Q: What does GW (G0W0 from PBE) give for B3 beryllium telluride?
A: The theoretical smallest direct gap is 4.714 eV.
When it is measured, the smallest direct gap is 4.1 eV (zinc blende, 300 K, optical reflection).

Task: estimate the HSEsol result for trigonal Cd2P2Sr [P-3m1].
Answer: theoretical smallest direct gap 1.544 eV
Experiment gives Cd2P2Sr (P-3m1) a band gap of 1.29 eV (a direct gap, at 298 K, by photoluminescence, on a powder).

Q: What does HSE06@PBE give for KNO3 [R3m] (at 16 GPa)?
A: The theoretical smallest direct gap is 5.024 eV.

Task: estimate the HSE06 result for cadmium telluride (CdTe) (-1.5% biaxial (110) strain at constant perpendicular cell length).
Answer: theoretical smallest direct gap 1.395 eV
Experiment gives unstrained CdTe (zinc blende, F-43m) a band gap of 1.5 eV.

Task: estimate the PBE+D4 result for tetragonal bismuth oxyselenide (Bi2O2Se) [I4/mmm] (+0.75% isotropic strain within the (001) plane).
Answer: theoretical smallest direct gap 1.379 eV

Task: estimate the HSE06 result for double perovskite AgAsBr6Cs2.
Answer: theoretical smallest direct gap 2.639 eV

Task: estimate the HSE06@PBE result for hawleyite (cadmium sulfide) (-2.25% biaxial (111) strain at constant perpendicular cell length).
Answer: theoretical smallest direct gap 2.097 eV
Experimentally, unstrained CdS (sphalerite, F-43m) has a band gap of 2.4 eV.

Q: What does GGA-PBEsol give for aluminum nitride (AlN) (ε_[11-20] = +0.75%, uniaxial)?
A: The theoretical smallest direct gap is 4.023 eV.
Experiment gives unstrained AlN (P63mc) a band gap of 6.02 eV.

Q: What does GGA-PBE give for AlBP2 [P-4m2] (-0.75% biaxial strain in the (110) plane)?
A: The theoretical smallest direct gap is 0.690 eV.

Q: What does GW (G0W0 from PBE) give for LiI [Fm-3m] (at 2 GPa)?
A: The theoretical smallest direct gap is 6.261 eV.
In the lab, LiI (Fm-3m) at ambient pressure shows an optical gap of 5.94 eV (lowest exciton peak).

Q: What does GGA-PBE give for rhombohedral AsB2Sb [R3m] (+4.5% isotropic strain within the (11-20) plane)?
A: The theoretical smallest direct gap is 0.813 eV.

Q: What does HSE06@PBE give for B1 sodium bromide (+3% isotropic strain within the (111) plane)?
A: The theoretical smallest direct gap is 5.045 eV.
In experiments on unstrained NaBr (Fm-3m), the band gap is 7.1 eV.

Q: What does GGA-PBE give for rock-salt BaTe [Fm-3m] (at 1 GPa)?
A: The theoretical smallest direct gap is 1.838 eV.

Q: What does HSE06@PBE give for rock-salt RbF [Fm-3m]?
A: The theoretical smallest direct gap is 7.964 eV.
Measurements on it find a band gap of 10.4 eV.

Task: estimate the AM05 result for aluminum arsenide (AlAs).
Answer: theoretical smallest direct gap 1.854 eV
In the lab, it shows a smallest direct gap of 2.95 eV (zincblende, 300 K).

Q: What does PBE0 give for LuNbO4 [I41/amd]?
A: The theoretical smallest direct gap is 6.362 eV.

Q: What does LDA give for AlSb [F-43m]?
A: The theoretical smallest direct gap is 1.572 eV.
When it is measured, the smallest direct gap is 2.3 eV.

Task: estimate the GGA-PBE result for rhombohedral InN2Sc [R-3m].
Answer: theoretical smallest direct gap 1.413 eV

Q: What does HSE06@PBE give for BN [F-43m] (-2% biaxial strain in the (111) plane)?
A: The theoretical smallest direct gap is 10.19 eV.
Experimentally, BN (hexagonal (h-BN), P63/mmc) has a smallest direct gap of 6.45 eV (film, doped, 300 K, photocurrent excitation spectroscopy).

Task: estimate the r²SCAN result for trigonal CaSb2Zn2 [P-3m1] (at p = 0.5 GPa).
Answer: theoretical smallest direct gap 0.153 eV
As measured, CaSb2Zn2 (P-3m1) at ambient pressure has a band gap of 0.26 eV (polycrystal, thermal gap from the Seebeck maximum).

Task: estimate the GW (G0W0 from PBE) result for cubic lithium zinc phosphide (LiZnP) [F-43m].
Answer: theoretical smallest direct gap 2.379 eV

Task: estimate the HSE06 result for zinc blende ZnS (-1.5% isotropic strain within the (001) plane).
Answer: theoretical smallest direct gap 3.505 eV
In the lab, unstrained ZnS (cubic, F-43m) shows a band gap of 3.68 eV (298 K).

Task: estimate the HSE06 result for BP [Fmm2].
Answer: theoretical smallest direct gap 1.327 eV
Experiment gives BP (F-43m) a smallest direct gap of 4.25 eV (film, photo- and electroreflectance).

Task: estimate the GW (G0W0 from PBE) result for trigonal Cd2MgS3 [P3m1].
Answer: theoretical smallest direct gap 2.657 eV

Task: estimate the PBE0 result for gallium nitride (GaN) (lattice fixed to that of AlN).
Answer: theoretical smallest direct gap 4.591 eV
In experiments on unstrained GaN (wurtzite, P63mc), the band gap is 3.39 eV (298 K).

Q: What does LDA give for rock salt strontium oxide [Fm-3m]?
A: The theoretical smallest direct gap is 3.170 eV.
Experiment gives it a smallest direct gap of 5.79 eV (NaCl type, single crystal, 2 K, direct gap at X point).

Task: estimate the HSE06@PBE result for vacancy-ordered double perovskite rubidium hexabromopalladate [Fm-3m].
Answer: theoretical smallest direct gap 1.424 eV

Q: What does GGA-PBEsol give for antifluorite lithium telluride [Fm-3m]?
A: The theoretical smallest direct gap is 3.130 eV.

Q: What does r2SCAN0 give for cubic Li2NaSb [Fm-3m] (at p = 5 GPa)?
A: The theoretical smallest direct gap is 4.193 eV.

Task: estimate the GGA-PBEsol result for 2H-CuO2Sc.
Answer: theoretical smallest direct gap 2.345 eV
Experimentally, CuO2Sc (3-layer polytype, R-3m) has an optical gap of 3.88 eV (powder, UV-vis absorption spectra).

Task: estimate the LDA result for cubic cesium hexachloroselenate (Cs2SeCl6) [Fm-3m].
Answer: theoretical smallest direct gap 2.733 eV

Q: What does LDA give for trigonal AlCaHSi [P3m1] (lattice fixed to that of SrAlSiH)?
A: The theoretical smallest direct gap is 1.148 eV.